First-principles data

rhombohedral YSc4N5 (R-3m), O substitutional on N (site 1 of 3), 1/15 substitution | PBEsol | unit-cell parameter a: 3.213 Å | cell parameter along the c axis: 39.39 Å | ⟨dNN⟩ (dopant site, 6-fold coordination): 2.339 Å | atomic volume change ΔΩ/Ω0: -0.318 %
LiOH, sheet | LDA | conduction band minimum below the vacuum level: 1.36 eV
monoclinic LaY2LuO6 (Pm), Hf substitutional on Y (7-fold site), 1/6 substitution | PBE (remark: doubtful) | total spin moment ms of the cell: 0.000 μB | maximum local spin moment: 0.000 μB
trigonal Ga2NAs (P3m1) | PBEsol | unit-cell parameter a: 3.571 Å | cell parameter along the c axis: 6.025 Å | crystal density: 5.701 g/cm^3 | ⟨dNN⟩: 2.090 Å | minimum atomic pair distance r_min: 1.948 Å
trigonal TiPdGe (P31m) | r2SCAN | density of states within about 0.4 eV of the Fermi energy: 0.572 states/eV per atom
3R-ZrCl2 (R3m), sheet, 3 layers | PBE+D3(BJ) | ⟨dNN⟩: 2.590 Å | thickness excluding van der Waals radii: 16.33 Å | average layer spacing d_avg: 6.449 Å
RuNiGe2 (P21), (100) surface, 9.5 Å film | PBE | surface energy γ: 1.40 J m⁻²
PbF2 (P41212), (001) surface, 8.0 Å film | r2SCAN | ⟨dNN⟩: 2.256 Å | separation of the film's two opposite outermost atomic planes: 6.495 Å | minimum atomic pair distance r_min: 2.242 Å
trigonal Ga4B2P5Sb (P3m1), neutral Ga vacancy (site 1 of 4), 36-atom supercell, referenced to the pure elements | PBE | energy of formation: 1.99 eV
monoclinic ordered AlP0.75As0.25 (Pm), S substitutional on P (site 1 of 3), 1/12 substitution | r2SCAN | unit-cell parameter a: 6.390 Å | unit-cell parameter b: 3.896 Å | cell parameter along the c axis: 6.759 Å | ⟨dNN⟩ (dopant site, 4-fold coordination): 2.450 Å | atomic volume change ΔΩ/Ω0: -0.087 %
InGaP2 (Pmn21), (100) surface, 6.0 Å film | PBEsol | conduction band minimum below the vacuum level: 4.76 eV
Ge2SSe (Pmc21), sheet, 3 layers | PBE (remark: doubtful) | ionisation energy: 4.43 eV [experimental value: Ge2SSe (alloy, Pnma): ionisation energy = 5.6 eV (XPS)]
(010) monoclinic Fe3CoNi2 surface (C2/m), film thickness 3.6 Å | PBEsol | electron work function: 4.45 eV
rhombohedral ordered Al0.5Ga0.5N (R-3m), neutral Ga vacancy, 28-atom simulation cell | PBE (remark: doubtful: the moment doesn't fit the electron count, so bands are partly filled on this k-mesh) | total spin moment ms of the cell: 0.571 μB | maximum local spin moment: 0.034 μB
W2Mo (Fmmm), (001) surface, 13.4 Å film | r2SCAN (remark: doubtful: it includes the strain energy of another functional's geometry) | surface energy γ: 3.40 J m⁻²
monoclinic ordered Ta0.5Nb1.5O5 (Pm) | MACE-MPA-0 (machine-learned potential) | excess enthalpy over a mechanical mixture of Pbam Ta2O5 and Pbam Nb2O5: 0.289 meV per atom